[Boltzmann equation in r2SCAN] tetragonal TaCuAg₂Te₄ (space group P4̄2m, tetragonal), temperature: 300: directionally averaged lattice thermal conductivity κL at 300 K from the r2SCAN phonon BTE = 2.67 W m-1 K-1, minimum over directions of the lattice thermal conductivity κl at 300 K from r2SCAN Boltzmann transport = 2.39 W m-1 K-1, κL,max/κL,min at 300 K (r2SCAN, BTE) = 1.35, average relative linewidth ⟨Γ/ω⟩ at 300 K from the r2SCAN phonon Boltzmann equation = 2.43 %, coherence fraction κC/(κP + κC) at 300 K from r2SCAN BTE calculations = 1.48 %
[Boltzmann equation in r2SCAN] HfSnO4 (space group Cmmm), temperature: 300, grain: 20: directionally averaged lattice thermal conductivity κL at 300 K from the r2SCAN phonon BTE = 32.93 W m-1 K-1, minimum over directions of the lattice thermal conductivity κl at 300 K from r2SCAN Boltzmann transport = 25.33 W m-1 K-1, κL,max/κL,min at 300 K (r2SCAN, BTE) = 1.84, average relative linewidth ⟨Γ/ω⟩ at 300 K from the r2SCAN phonon Boltzmann equation = 1.00 %, coherence fraction κC/(κP + κC) at 300 K from r2SCAN BTE calculations = 1.00 %, average lattice thermal conductivity at 300 K for a grain size of 20 nm (r2SCAN) = 9.6 W m-1 K-1
[Boltzmann equation in r2SCAN+rVV10] rhombohedral Ga₇Te₁₀ (space group R32, rhombohedral), temperature: 300: directionally averaged lattice thermal conductivity κL at 300 K from the r2SCAN phonon BTE = 1.23 W m-1 K-1, minimum over directions of the lattice thermal conductivity κl at 300 K from r2SCAN Boltzmann transport = 1.06 W m-1 K-1, κL,max/κL,min at 300 K (r2SCAN, BTE) = 1.49, r2SCAN+vdW average phonon linewidth-to-frequency ratio at 300 K = 1.1 %, off-diagonal share of the phonon thermal conductivity at 300 K (r2SCAN including dispersion interactions) = 8.00 %
[Boltzmann equation in r2SCAN] zeta-V₂O₅ (space group C2/m, monoclinic), temperature: 300: directionally averaged lattice thermal conductivity κL at 300 K from the r2SCAN phonon BTE = 4.91 W m-1 K-1, minimum over directions of the lattice thermal conductivity κl at 300 K from r2SCAN Boltzmann transport = 2.54 W m-1 K-1, κL,max/κL,min at 300 K (r2SCAN, BTE) = 3.18, mode-averaged phonon linewidth normalized by frequency at 300 K with the r2SCAN meta-GGA = 2.6 %, relative coherence contribution to the lattice thermal conductivity at 300 K (r2SCAN) = 11 %; vs lab value: V2O5 (Pmmn): thermal conductivity 4.4 W/(m K) (298 K)
[Boltzmann equation in r2SCAN] tetragonal GaAgGe₂P₄ (space group I4̄, tetragonal), temperature: 300, grain: 50: directionally averaged lattice thermal conductivity κL at 300 K from the r2SCAN phonon BTE = 18.81 W m-1 K-1, minimum over directions of the lattice thermal conductivity κl at 300 K from r2SCAN Boltzmann transport = 16.97 W m-1 K-1, κL,max/κL,min at 300 K (r2SCAN, BTE) = 1.16, average relative linewidth ⟨Γ/ω⟩ at 300 K from the r2SCAN phonon Boltzmann equation = 0.54 %, coherence fraction κC/(κP + κC) at 300 K from r2SCAN BTE calculations = 0.40 %, average lattice thermal conductivity at 300 K for a grain size of 50 nm (r2SCAN) = 5 W m-1 K-1
[Boltzmann equation in r2SCAN] calcite-type GaBO₃, temperature: 300, grain: 20: directionally averaged lattice thermal conductivity κL at 300 K from the r2SCAN phonon BTE = 17.11 W m-1 K-1, minimum over directions of the lattice thermal conductivity κl at 300 K from r2SCAN Boltzmann transport = 16.91 W m-1 K-1, κL,max/κL,min at 300 K (r2SCAN, BTE) = 1.04, average relative linewidth ⟨Γ/ω⟩ at 300 K from the r2SCAN phonon Boltzmann equation = 1.09 %, coherence fraction κC/(κP + κC) at 300 K from r2SCAN BTE calculations = 2.10 %, average lattice thermal conductivity at 300 K for a grain size of 20 nm (r2SCAN) = 6.8 W m-1 K-1
[Boltzmann equation in r2SCAN+rVV10] tetragonal Be₄CdTe₅ (space group I4̄, tetragonal), temperature: 300: directionally averaged lattice thermal conductivity κL at 300 K from the r2SCAN phonon BTE = 11.58 W m-1 K-1, vdW-corrected r2SCAN phonon thermal conductivity κph in the direction of poorest heat conduction at 300 K = 11.26 W m-1 K-1, lattice thermal conductivity anisotropy κ_max/κ_min at 300 K (dispersion-corrected r2SCAN) = 1, r2SCAN+vdW average phonon linewidth-to-frequency ratio at 300 K = 0.6 %, coherence fraction κC/(κP + κC) at 300 K from r2SCAN BTE calculations = 0.72 %
[Boltzmann equation in r2SCAN] tetragonal ScSbO₄ (space group I4₁md, tetragonal), temperature: 300: directionally averaged lattice thermal conductivity κL at 300 K from the r2SCAN phonon BTE = 19.63 W m-1 K-1, minimum over directions of the lattice thermal conductivity κl at 300 K from r2SCAN Boltzmann transport = 18.40 W m-1 K-1, κL,max/κL,min at 300 K (r2SCAN, BTE) = 1.20, average relative linewidth ⟨Γ/ω⟩ at 300 K from the r2SCAN phonon Boltzmann equation = 1.09 %, coherence fraction κC/(κP + κC) at 300 K from r2SCAN BTE calculations = 2.04 %
[Boltzmann equation in r2SCAN] tetragonal BC₂P (space group I4̄2d, tetragonal), temperature: 300, grain: 20: directionally averaged lattice thermal conductivity κL at 300 K from the r2SCAN phonon BTE = 394.52 W m-1 K-1, minimum over directions of the lattice thermal conductivity κl at 300 K from r2SCAN Boltzmann transport = 387.58 W m-1 K-1, κL,max/κL,min at 300 K (r2SCAN, BTE) = 1.05, average relative linewidth ⟨Γ/ω⟩ at 300 K from the r2SCAN phonon Boltzmann equation = 0.08 %, coherence fraction κC/(κP + κC) at 300 K from r2SCAN BTE calculations = 0.13 %, average lattice thermal conductivity at 300 K for a grain size of 20 nm (r2SCAN) = 27.8 W m-1 K-1
[Boltzmann equation in r2SCAN+rVV10] monoclinic HgS (space group C2/c, monoclinic), temperature: 300: directionally averaged lattice thermal conductivity κL at 300 K from the r2SCAN phonon BTE = 1.11 W m-1 K-1, minimum over directions of the lattice thermal conductivity κl at 300 K from r2SCAN Boltzmann transport = 0.80 W m-1 K-1, κL,max/κL,min at 300 K (r2SCAN, BTE) = 1.91, average relative linewidth ⟨Γ/ω⟩ at 300 K from the r2SCAN phonon Boltzmann equation = 4.20 %, coherence fraction κC/(κP + κC) at 300 K from r2SCAN BTE calculations = 10.67 %
[Boltzmann equation in r2SCAN] monoclinic Sr₃TeO₆ (space group P2₁/c, monoclinic), temperature: 300: directionally averaged lattice thermal conductivity κL at 300 K from the r2SCAN phonon BTE = 2.10 W m-1 K-1, minimum over directions of the lattice thermal conductivity κl at 300 K from r2SCAN Boltzmann transport = 1.94 W m-1 K-1, κL,max/κL,min at 300 K (r2SCAN, BTE) = 1.21, mode-averaged phonon linewidth normalized by frequency at 300 K with the r2SCAN meta-GGA = 3.2 %, relative coherence contribution to the lattice thermal conductivity at 300 K (r2SCAN) = 18 %
[Boltzmann equation in r2SCAN] tetragonal InFeCu₂Se₄ (space group P4̄m2, tetragonal), temperature: 300 (remark: without scattering by spins): directionally averaged lattice thermal conductivity κL at 300 K from the r2SCAN phonon BTE = 6.36 W m-1 K-1, minimum over directions of the lattice thermal conductivity κl at 300 K from r2SCAN Boltzmann transport = 5.15 W m-1 K-1, κL,max/κL,min at 300 K (r2SCAN, BTE) = 1.35
[Boltzmann equation in r2SCAN+rVV10] HgIn2Te4 (space group P-42m), temperature: 300: directionally averaged lattice thermal conductivity κL at 300 K from the r2SCAN phonon BTE = 1.73 W m-1 K-1, minimum over directions of the lattice thermal conductivity κl at 300 K from r2SCAN Boltzmann transport = 1.42 W m-1 K-1, κL,max/κL,min at 300 K (r2SCAN, BTE) = 1.32, average relative linewidth ⟨Γ/ω⟩ at 300 K from the r2SCAN phonon Boltzmann equation = 1.87 %, coherence fraction κC/(κP + κC) at 300 K from r2SCAN BTE calculations = 3.31 %
[Boltzmann equation in r2SCAN] Tm2SnS5 (space group Imm2), temperature: 300: directionally averaged lattice thermal conductivity κL at 300 K from the r2SCAN phonon BTE = 4.60 W m-1 K-1, r2SCAN phonon thermal conductivity κph in the direction of poorest heat conduction at 300 K = 2.20 W m-1 K-1, κph anisotropy (most conductive over least conductive direction) at T = 300 K in r2SCAN = 3.5, mode-averaged phonon linewidth normalized by frequency at 300 K with the r2SCAN meta-GGA = 1.7 %, coherence fraction κC/(κP + κC) at 300 K from r2SCAN BTE calculations = 2.12 %
[Boltzmann equation in r2SCAN+rVV10] rhombohedral Bi₂MgSrLi₅Sb (space group R3m, rhombohedral), temperature: 300 (remark: relaxed again to a volume 9% larger than its try's): directionally averaged lattice thermal conductivity κL at 300 K from the r2SCAN phonon BTE = 1.55 W m-1 K-1, minimum over directions of the lattice thermal conductivity κl at 300 K from r2SCAN Boltzmann transport = 1.15 W m-1 K-1, κL,max/κL,min at 300 K (r2SCAN, BTE) = 1.52, average relative linewidth ⟨Γ/ω⟩ at 300 K from the r2SCAN phonon Boltzmann equation = 5.31 %, coherence fraction κC/(κP + κC) at 300 K from r2SCAN BTE calculations = 13.30 %
[Boltzmann equation in r2SCAN] Th3P4-type Th₃As₄, temperature: 300: directionally averaged lattice thermal conductivity κL at 300 K from the r2SCAN phonon BTE = 3.30 W m-1 K-1, minimum over directions of the lattice thermal conductivity κl at 300 K from r2SCAN Boltzmann transport = 3.30 W m-1 K-1, κL,max/κL,min at 300 K (r2SCAN, BTE) = 1.00, average relative linewidth ⟨Γ/ω⟩ at 300 K from the r2SCAN phonon Boltzmann equation = 0.72 %, coherence fraction κC/(κP + κC) at 300 K from r2SCAN BTE calculations = 3.83 %; vs lab value: thermal conductivity 5.44 W/(m K)
[Boltzmann equation in r2SCAN] cubic SnSe₂ (space group Fd3̄m, cubic), temperature: 300: directionally averaged lattice thermal conductivity κL at 300 K from the r2SCAN phonon BTE = 3.68 W m-1 K-1, minimum over directions of the lattice thermal conductivity κl at 300 K from r2SCAN Boltzmann transport = 3.68 W m-1 K-1, κL,max/κL,min at 300 K (r2SCAN, BTE) = 1.00, average relative linewidth ⟨Γ/ω⟩ at 300 K from the r2SCAN phonon Boltzmann equation = 1.70 %, coherence fraction κC/(κP + κC) at 300 K from r2SCAN BTE calculations = 6.00 %; vs lab value: SnSe2 (P-3m1): thermal conductivity 6.9 W/(m K) (single crystal, in the basal plane, 300 K, laser flash)
[Boltzmann equation in r2SCAN] rhombohedral Al₃ScO₆ (space group R3, rhombohedral), temperature: 300, grain: 20: directionally averaged lattice thermal conductivity κL at 300 K from the r2SCAN phonon BTE = 15.00 W m-1 K-1, minimum over directions of the lattice thermal conductivity κl at 300 K from r2SCAN Boltzmann transport = 14.84 W m-1 K-1, κL,max/κL,min at 300 K (r2SCAN, BTE) = 1.02, average relative linewidth ⟨Γ/ω⟩ at 300 K from the r2SCAN phonon Boltzmann equation = 1.20 %, coherence fraction κC/(κP + κC) at 300 K from r2SCAN BTE calculations = 3.00 %, average lattice thermal conductivity at 300 K for a grain size of 20 nm (r2SCAN) = 5.4 W m-1 K-1
[Boltzmann equation in r2SCAN] β-cristobalite-type GeO2 (space group I-42d), temperature: 300, grain: 20: directionally averaged lattice thermal conductivity κL at 300 K from the r2SCAN phonon BTE = 10.58 W m-1 K-1, minimum over directions of the lattice thermal conductivity κl at 300 K from r2SCAN Boltzmann transport = 7.92 W m-1 K-1, κL,max/κL,min at 300 K (r2SCAN, BTE) = 1.50, average relative linewidth ⟨Γ/ω⟩ at 300 K from the r2SCAN phonon Boltzmann equation = 1.61 %, coherence fraction κC/(κP + κC) at 300 K from r2SCAN BTE calculations = 1.85 %, average lattice thermal conductivity at 300 K for a grain size of 20 nm (r2SCAN) = 4.7 W m-1 K-1; vs lab value: GeO2 (P42/mnm): thermal conductivity 52.9 W/(m K) (film, 1100 nm, along c, 300 K, time-domain thermoreflectance)
[Boltzmann equation in r2SCAN] monoclinic Ti₂Lu₂O₇ (space group C2/m, monoclinic), temperature: 300: directionally averaged lattice thermal conductivity κL at 300 K from the r2SCAN phonon BTE = 5.81 W m-1 K-1, r2SCAN phonon thermal conductivity κph in the direction of poorest heat conduction at 300 K = 5.60 W m-1 K-1, κL,max/κL,min at 300 K (r2SCAN, BTE) = 1.11, average relative linewidth ⟨Γ/ω⟩ at 300 K from the r2SCAN phonon Boltzmann equation = 2.81 %, coherence fraction κC/(κP + κC) at 300 K from r2SCAN BTE calculations = 5.57 %
[Boltzmann equation in r2SCAN+rVV10] monoclinic Ga₂MgSi₂As₄ (space group C2/m, monoclinic), temperature: 300: directionally averaged lattice thermal conductivity κL at 300 K from the r2SCAN phonon BTE = 5.63 W m-1 K-1, vdW-corrected r2SCAN phonon thermal conductivity κph in the direction of poorest heat conduction at 300 K = 2.90 W m-1 K-1, lattice thermal conductivity anisotropy κ_max/κ_min at 300 K (dispersion-corrected r2SCAN) = 2.5, r2SCAN+vdW average phonon linewidth-to-frequency ratio at 300 K = 1.6 %, coherence fraction κC/(κP + κC) at 300 K from r2SCAN BTE calculations = 2.53 %
[Boltzmann equation in r2SCAN] rhombohedral AlBeAsTe (space group R3m, rhombohedral), temperature: 300, grain: 20: directionally averaged lattice thermal conductivity κL at 300 K from the r2SCAN phonon BTE = 56.05 W m-1 K-1, minimum over directions of the lattice thermal conductivity κl at 300 K from r2SCAN Boltzmann transport = 46.70 W m-1 K-1, κL,max/κL,min at 300 K (r2SCAN, BTE) = 1.30, average relative linewidth ⟨Γ/ω⟩ at 300 K from the r2SCAN phonon Boltzmann equation = 0.33 %, coherence fraction κC/(κP + κC) at 300 K from r2SCAN BTE calculations = 0.12 %, average lattice thermal conductivity at 300 K for a grain size of 20 nm (r2SCAN) = 6.9 W m-1 K-1
[Boltzmann equation in r2SCAN] Pd3SnO8 (space group P2/m), temperature: 300: directionally averaged lattice thermal conductivity κL at 300 K from the r2SCAN phonon BTE = 41.47 W m-1 K-1, r2SCAN phonon thermal conductivity κph in the direction of poorest heat conduction at 300 K = 4.34 W m-1 K-1, κph anisotropy (most conductive over least conductive direction) at T = 300 K in r2SCAN = 21.2, mode-averaged phonon linewidth normalized by frequency at 300 K with the r2SCAN meta-GGA = 0.4 %, coherence fraction κC/(κP + κC) at 300 K from r2SCAN BTE calculations = 0.71 %
[Boltzmann equation in r2SCAN] Al2Si2O7 (space group C2/c), temperature: 300: directionally averaged lattice thermal conductivity κL at 300 K from the r2SCAN phonon BTE = 21.63 W m-1 K-1, r2SCAN phonon thermal conductivity κph in the direction of poorest heat conduction at 300 K = 19.9 W m-1 K-1, κL,max/κL,min at 300 K (r2SCAN, BTE) = 1.20, average relative linewidth ⟨Γ/ω⟩ at 300 K from the r2SCAN phonon Boltzmann equation = 0.74 %, coherence fraction κC/(κP + κC) at 300 K from r2SCAN BTE calculations = 2.51 %